DFT results

Rh<sub>3</sub>Sm<sub>7</sub> (#186) was studied in PBE, where its heat of formation equals -0.53 eV per atom.
As<sub>3</sub>Ca<sub>3</sub>In (#62) (start: r²SCAN) was studied in GW (G₀W₀@r²SCAN), where its theoretical energy band gap equals 1.62 eV.
Within r2SCAN, Be2FeN2 (P-3m1) is found to have a V/N of 7.6 Å³ per atom.
Within r2SCAN, CuO<sub>3</sub>V (#204) is found to have a bulk elastic modulus of 242 GPa.
Within r2SCAN, Fe<sub>2</sub>H<sub>2</sub>Ti<sub>3</sub> (#139) is found to have a V/N of 10.3 Å³ per atom.
Within PBE, NpRu2Zn (R-3m) is found to have a largest local moment of 3.67 Bohr magnetons, a magnetic polarization J of 0.43 T, an abs(P(E<sub>F</sub>)) of 49 % and an energy gain of the FM state over the most stable alternative spin configuration of 17 meV per magnetic atom.
BiS9 (P321) (no spin) was studied in r2SCAN, where its heat of formation equals 0.04 eV per atom.
O<sub>7</sub>SSi<sub>2</sub> (#5) was studied in r²SCAN0, where its V/N equals 14.5 Å³ per atom.
brownmillerite Fe<sub>2</sub>O<sub>5</sub>Sr<sub>2</sub> (#46) was studied in r2SCAN, where its theoretical min. direct gap equals 1.41 eV. In experiments on Fe2O5Sr2 (Ima2), the band gap is 2.0 eV (film, optical transmission edge).
Within r2SCAN, F<sub>5</sub>FeRb<sub>2</sub> (#123) is found to have a r2SCAN saturation magnetization μ_0M_s of 0.00 T.
Within r²SCAN+U, NiMnF4 (I4/mcm) is found to have a theoretical energy band gap of 2.84 eV.
CrSbSe<sub>3</sub> (#62) was studied in r²SCAN+rVV10, where its density ρ equals 5.80 g/cc, its decomposition energy (negative if stable) equals -24 meV per atom and its cohesion energy equals 3.52 eV per atom.
Within r²SCAN+rVV10, Ta2TcSe6 (Cm) is found to have a heat of formation of -0.87 eV per atom.
Within r2SCAN, AlFe<sub>2</sub>V (#123) is found to have a density ρ of 6.94 g/cc, a decomposition energy (negative if stable) of 78 meV per atom, a cohesion energy of 4.58 eV per atom and an electronic DOS g(E<sub>F</sub>) of 0.10 per eV per atom.
AuBr<sub>3</sub>Rb (#12) was studied in r2SCAN, where its V/N equals 34.1 Å³ per atom. In experiments on AuBr3Rb (C2/m), the volume is 33.93 Å³/atom (diffraction).
Within r2SCAN, LiEuSb (P63/mmc) is found to have a V/N of 26.8 Å³ per atom.